ZrTiTe4 (P2/m), +3.6% shear strain between [010] and [100] | LDA | theoretical band gap 0.00 eV
Rb2ZnGeSe4 (I-42m, #121) | r2SCAN+rVV10 | theoretical band gap 2.04 eV
SnSi3 (P-3m1, #164), P = 6 GPa | HSE06 | theoretical band gap 0.34 eV
ZrAl3-type Pd3In (I4/mmm), +2% uniaxial strain along [001], other dimensions held | PET-OMat-S (machine-learned potential) | strain energy 3.415 meV/atom | applied uniaxial stress (σ > 0 for tension) 3.266 GPa
LiAgS (Cmme) | HSE06 | unit-cell edge length a 6.012 angstrom | lattice constant b 6.459 angstrom | unit-cell edge length c 5.972 angstrom | calculated density 4.207 g/cm³ | mean nearest-neighbor separation 2.421 angstrom
CuAu2NiIn (P3m1, #156) | SevenNet-0 (machine-learned potential) | lowest zone-centre optic mode frequency (negative when imaginary) 48.90 cm-1
CuGaW2O8 (C2/c, #15) | PBEsol | formation enthalpy -1.90 eV atom⁻¹
Ga2Al5N7 (R3m, #160) | r2SCAN | formation enthalpy -1.33 eV atom⁻¹
CaYNO (P4/mmm, #123) | HSE06 | cell volume per atom 14.2 Å^3/atom
Al4TeSe3At4 (P1, #1) | r2SCAN+D3(BJ) | highest Γ-point phonon frequency of the simulation cell 407.3 cm-1 | ΔE_mix vs. C2/m AlSeAt and C2/m AlTeAt 5.825 meV/atom
Fe2Zn3 (P-3m1, #164) | r2SCAN | cell volume per atom 14.7 Å^3/atom
Sc2HfTe4 (Cmmm), -1% biaxial strain in the (001) plane | r2SCAN | theoretical band gap 0.00 eV
Ti6O (P-31m, #162) | PBEsol | lowest zone-centre optic mode frequency (negative when imaginary) 145.4 cm-1
CuScCl4 (I-4, #82) | r2SCAN (remark: without LO-TO splitting) | ω_max(Γ) 369 cm-1
LuVSe4 (I41/a, #88) | PBEsol (remark: doubtful: differences from other cells or methods may come from unequal k-meshes, smearings or other settings) | highest Γ-point phonon frequency of the simulation cell 337.9 cm-1
BaCaOTe (P63mc, #186) | r2SCAN | lowest zone-centre optic mode frequency (negative when imaginary) 47.88 cm-1 | orientationally averaged electronic relative permittivity εr,∞ 4.215 | mean long-wavelength refractive index 2.053 | birefringence (ne − no) -0.019
Ag2MgSnCl6 (R3, #146) | r2SCAN | CBM effective mass 0.85 m_e
Hf2Ti2O (P-3m1, #164) | HISS | cell volume per atom 16.3 Å^3/atom
Pd5SiP (P4/mmm, #123), lattice parameters set to Ni5SiP values | PBEsol | DOS near EF (about ±0.2 eV) 0.314 states/eV per atom
Ba3Sc2Cu2O5S2 (I4/mmm), -2.25% uniaxial strain along [001] | r2SCAN | unit-cell edge length a 4.160 angstrom | unit-cell edge length c 26.64 angstrom | calculated density 5.570 g/cm³ | mean nearest-neighbor separation 2.307 angstrom | distance from scandium to the closest atom in its first coordination shell 1.971 angstrom | largest Sc–ligand distance in the first coordination shell 2.096 angstrom [lab value: unstrained Ba3Sc2Cu2O5S2 (I4/mmm): a = 4.146 Å (powder XRD)]
HgHBr (P1) | optB88-vdW | cell volume per atom 24.6 Å^3/atom
BaSr3Pd (Pm-3m, #221) | PBEsol | resistivity ρ at 300 K 28.1 uOhm cm
V3W (P4/mmm, #123) | HISS+SOC | theoretical band gap 0.00 eV
GaAl2BP4 (Pmm2), at 4.5 GPa | HSE06 | theoretical minimum direct band gap 1.572 eV
Pb4CdSe2Te3 (R3m, #160) | HISS | theoretical minimum direct band gap 1.301 eV | directional harmonic mean hole mass ⟨1/mh*⟩⁻¹ 0.247 m_e
ZrNi2Si2 (I4/mmm), -2.25% biaxial strain in the (110) plane, other dimensions held | r2SCAN (remark: without LO-TO splitting) | ω_max(Γ) 540 cm-1
CsK3Au2Bi2 (Pm, #6) | Hartree-Fock | shear modulus (VRH average) 4.75 GPa | VRH-averaged elastic modulus E 12.65 GPa | highest Γ-point phonon frequency of the simulation cell 138.3 cm-1 | ΔE_mix vs. Cmcm Cs2AuBi and Cmcm K2AuBi 14.16 meV/atom | Poisson's ratio νH in the Hill approximation 0.332 | vL (polycrystal) 1.941 km s⁻¹
TaNb2Si2C5 (P3m1) | HSE06 | lowest zone-centre optic mode frequency (negative when imaginary) 70.04 cm-1
lutetium tantalate (C2/m, #12) | PBEsol | cell volume per atom 14.6 Å^3/atom [lab value: LuTaO4 (P2/c): volume 11.92 Å³/atom (diffraction)]
SrNi2Ga3 (P6/mmm, #191) | HSE06 (remark: doubtful: it includes the strain energy of another functional's geometry) | formation enthalpy -0.41 eV atom⁻¹
Cs2Li2OIBr (I4mm, #107) | PBEsol (remark: doubtful) | directional harmonic mean hole mass ⟨1/mh*⟩⁻¹ 1.417 m_e
Al4AsSe3 (I4/mmm, #139), lattice parameters set to Al4AsS3 values | SevenNet-0 (machine-learned potential) (remark: without LO-TO splitting) | ω_max(Γ) 306 cm-1